Computed values

- C<sub>38</sub>H<sub>22</sub> in No. 14, under an applied pressure of 0.5 GPa: HSE06+D3(BJ) calculated energy gap 1.86 eV
- lithium chromium sulfide (LiCrS<sub>2</sub>) in No. 12: GGA-PBEsol calculated energy gap 0.81 eV
- BSbSe in No. 166, (0001) plane strained biaxially by +4.5%, remaining dimensions unchanged: rVV10 calculated energy gap 0.00 eV
- wurtzite GeC in P63mc, -2.25% biaxial strain in the (0001) plane, other dimensions held: PBEsol+D3 calculated energy gap 2.20 eV
- Sr2PtZn3Ga4 in P-4m2: HSE calculated energy gap 0.00 eV
- barium tungsten selenide (BaWSe<sub>3</sub>) in No. 221: WC calculated energy gap 0.00 eV
- AgNaS<sub>4</sub>SnZn in No. 82, (100) plane strained biaxially by +3%, remaining dimensions unchanged: HSE calculated energy gap 1.94 eV
- Hf3ZrP4O2 in Amm2: rSCAN calculated energy gap 0.00 eV
- AlGaS2Se in Cmc21, -1.6% biaxial strain in the (010) plane: DD-r²SCANH calculated energy gap 3.69 eV
- Au5Cu3 in I4mm: HSE03 calculated energy gap 0.00 eV
- H<sub>3</sub>OV in No. 39: DFT-LDA calculated energy gap 0.00 eV
- V<sub>2</sub>Pd<sub>3</sub> intermetallic in No. 139, uniaxial strain ε = -1.5% along [110]: GGA-PBEsol calculated energy gap 0.00 eV
- chalcopyrite zinc tin phosphide: B3LYP calculated energy gap 1.94 eV [experiment: band gap = 1.69 eV (295 K, band-to-band photoluminescence)]
- potassium manganese chloride (KMn<sub>2</sub>Cl<sub>7</sub>) in No. 65: PBEsol+DMFT (remark: not the ground state) calculated energy gap 0.99 eV
- HfTiPt<sub>3</sub>Ni<sub>3</sub> intermetallic in No. 69, under an applied pressure of 6 GPa: vdW-DF-cx calculated energy gap 0.00 eV
- iron nickel silicide (Fe<sub>3</sub>NiSi<sub>4</sub>) in No. 146, under an applied pressure of 2.5 GPa: GGA-PBEsol calculated energy gap 0.00 eV